KNa2NbO4 (Pc)
functional: r2SCAN
net magnetization: 0.00 μ_B/atom

double perovskite Ca2MgWO6
functional: r2SCAN+U
mass per unit volume: 5.52 g cm⁻³
energy relative to the most stable decomposition products: -22 meV/atom

Ni2CrO5 (I41/amd)
functional: r2SCAN+U+rVV10
mass per unit volume: 4.52 g cm⁻³
energy relative to the most stable decomposition products: 82 meV/atom

C15 SrAl2
functional: r2SCAN
mass per unit volume: 3.34 g cm⁻³
energy relative to the most stable decomposition products: 16 meV/atom
atomization energy per atom: 3.28 eV/atom
density of states at the Fermi energy: 0.44 per eV per atom
experiment: SrAl2 (orthorhombic, Imma): density 3.12 g/cm³

TbPt2Al (Pnma)
functional: PBE
formation energy from the elements: -1.15 eV/atom

Sr2YTaO6 (P21/c)
functional: PBE
mass per unit volume: 6.26 g cm⁻³
energy relative to the most stable decomposition products: -28 meV/atom
atomization energy per atom: 6.61 eV/atom

BaBeSe2 (I-42d)
functional: HSE06
computed minimum vertical gap between the valence and conduction bands: 2.52 eV
mass per unit volume: 5.06 g cm⁻³
energy relative to the most stable decomposition products: 136 meV/atom

MnCrO4 (C2/m)
functional: r2SCAN+rVV10
site magnetic moment (max.): 2.59 μB
Js: 0.94 T
spin polarization ratio at the Fermi energy (absolute value): 100 %
magnetic energy difference ΔE = E_other − EFM (lowest-energy other order): 6 meV per magnetic atom
experiment: Mn0.5Cr0.5O2 (alloy, orthorhombically distorted rutile, CaCl2 type, Pnnm): saturation moment per atom 0.107 μB

Pt4Sn6Sb3Te3 (R3)
functional: r2SCAN
net magnetization: 0.00 μ_B/atom

LuHfN2Br (R-3m)
functional: r2SCAN with spin-orbit coupling
VBM spin splitting (r2SCAN): 0.000 meV
valence-band-edge Rashba constant calculated with r²SCAN: 0.00 eV Å
r²SCAN spin-splitting energy ΔE at the CBM: 0.000 meV
Rashba parameter at the conduction band minimum (r2SCAN): 0.00 eV Å
valence-band-edge valley splitting calculated with r²SCAN: 0.000 meV

BaMo3Te3 (P63/m)
functional: r2SCAN+rVV10
cell volume per atom: 25.9 A^3/atom

Cs2Ni3S4 (Fmmm)
functional: r2SCAN
cell volume per atom: 24.5 A^3/atom

ZnZr(BO3)2 (P-31c)
functional: PBE
net magnetization: 0.00 μ_B/atom

CaAu4In2 (Fmmm)
functional: r2SCAN
mass per unit volume: 12.00 g cm⁻³
energy relative to the most stable decomposition products: 118 meV/atom
atomization energy per atom: 3.32 eV/atom
density of states at the Fermi energy: 0.33 per eV per atom

K2WO4 (C2/m)
functional: r2SCAN
cell volume per atom: 18.3 A^3/atom
experiment: volume 18.36 Å³/atom (diffraction)

Sr2NiH2O2 (I4/mmm)
functional: HSE06
electronic band gap at the HSE06 level: 3.00 eV